{"compound": "Pb2Mg2SSe3", "space_group": "P4mm", "method": "DFT (LDA)", "hole effective mass (harmonic mean over directions) [m₀]": 0.361}
{"compound": "MnPd₅As", "space_group": "No. 123", "method": "DFT-r2SCAN", "remark": "not the ground state", "density of states within about 0.4 eV of the Fermi energy [states/eV per atom]": 0.345, "maximum site-projected spin moment [μB]": 4.222}
{"compound": "ScInAl₂O₆", "space_group": "No. 164", "method": "DFT-PBEsol", "hole effective mass (harmonic mean over directions) [m₀]": 1.560, "Hill-averaged shear modulus GH [GPa]": 97.18, "VRH Young's modulus [GPa]": 251.2, "elastic stiffness c11 [GPa]": 311.5, "elastic stiffness c12 [GPa]": 150.3}
{"compound": "Nb₆MnTl", "space_group": "No. 200", "method": "LAK", "density of states within about 0.2 eV of the Fermi energy [states/eV per atom]": 0.641}
{"compound": "WTiSSe₂Te", "space_group": "No. 156", "method": "r2SCAN+rVV10", "density of states within about 0.4 eV of the Fermi energy [states/eV per atom]": 0.382}
{"compound": "2H-tantalum(IV) sulfide", "space_group": "No. 194", "system": "+0.5% equibiaxial strain in (0001)", "method": "r2SCAN+D3(BJ)", "density of states within about 0.2 eV of the Fermi energy [states/eV per atom]": 0.773, "energy relative to the unstrained structure [meV atom⁻¹]": 0.883, "average in-plane stress (tensile positive) [GPa]": 1.350}
{"compound": "LiHTe", "space_group": "Pmc21", "method": "DFT-r2SCAN", "hole effective mass (harmonic mean over directions) [m₀]": 0.641}
{"compound": "cubic CaSiO3 perovskite", "space_group": "Pm-3m", "system": "-0.75% biaxial strain in the (001) plane", "method": "TPSS", "CBM effective mass [m₀]": 0.40}
{"compound": "Pd3Bi2Se2", "space_group": "C2/m", "system": "+1.5% uniaxial strain along [001]", "method": "DFT-r2SCAN", "maximum distance from Bi to its first-shell neighbors [Å]": 3.068, "mean transverse strain ε_trans [%]": -0.540}
{"compound": "HfSTe", "space_group": "F-43m", "method": "PBEsol0", "theoretical electronic band gap [eV]": 0.79}
{"compound": "Au₂TiF₆", "space_group": "No. 162", "method": "DFT (LDA)", "volume [A^3/atom]": 13.0}
{"compound": "rhombohedral Ba₂BiSbO₆", "system": "-0.5% equibiaxial strain in (0001)", "method": "PET-MAD-S 1.6 (machine-learned potential)", "volume [A^3/atom]": 15.7, "experiment": "unstrained Ba2BiSbO6 (R-3): volume 15.66 Å³/atom (diffraction)"}
{"compound": "CuSn₃", "space_group": "No. 221", "system": "at the lattice parameters of CuIn₃", "method": "SCAN", "remark": "doubtful", "density of states within about 0.2 eV of the Fermi energy [states/eV per atom]": 0.316, "average vF [10⁵ m/s]": 10.09}
{"compound": "LuNiC₂", "space_group": "No. 129", "method": "DFT-r2SCAN", "volume [A^3/atom]": 10.9}
{"compound": "low cristobalite (silicon dioxide)", "method": "rSCAN", "hole effective mass (harmonic mean over directions) [m₀]": 1.868}
{"compound": "Ni3Ge4", "space_group": "C2/m", "method": "DFT-r2SCAN", "volume [A^3/atom]": 14.0}
{"compound": "Co₂Ni₃Cu₂Al₇", "space_group": "No. 38", "system": "under biaxial strain of -3% in the (010) plane, other dimensions fixed", "method": "DFT-PBEsol", "density of states within about 0.4 eV of the Fermi energy [states/eV per atom]": 0.364, "energy relative to the unstrained structure [meV atom⁻¹]": 29.81, "average in-plane stress (tensile positive) [GPa]": -14.44}
{"compound": "Cs₂SiCl₅Br", "space_group": "No. 107", "method": "mBEEF", "enthalpy of formation [eV per atom]": -1.73}
{"compound": "molybdenum dioxide", "space_group": "No. 205", "method": "DFT-PBEsol", "incompressibility [GPa]": 266}
{"compound": "L12 AuCu3", "space_group": "Pm-3m", "method": "EAM (force field)", "polycrystalline longitudinal elastic wave velocity vl [km s⁻¹]": 3.351, "S-wave velocity of the polycrystalline material [km s⁻¹]": 1.413, "θD from elastic constants [K]": 201.3, "experiment": "Debye temperature 285 K (calorimetric, ordered)"}
{"compound": "ordered Ag₂Ga₂.₅Al₀.₅", "space_group": "No. 123", "method": "DFT-r2SCAN", "enthalpy of formation [eV per atom]": 0.07}
{"compound": "SrRhCuGe₂", "space_group": "No. 119", "method": "OFR2", "remark": "doubtful: it includes the strain energy of another functional's geometry", "enthalpy of formation [eV per atom]": -0.52}
{"compound": "Hg₃TeSe₂", "space_group": "No. 36", "method": "DFT-r2SCAN", "enthalpy of formation [eV per atom]": -0.22}
{"compound": "Ru₂RhAl₄", "space_group": "No. 166", "method": "DFT-PBEsol", "density of states within about 0.2 eV of the Fermi energy [states/eV per atom]": 0.412, "Hill-averaged shear modulus GH [GPa]": 67.04, "VRH Young's modulus [GPa]": 178.0, "elastic stiffness c11 [GPa]": 288.7, "elastic stiffness c12 [GPa]": 124.5, "elastic stiffness c13 [GPa]": 108.4}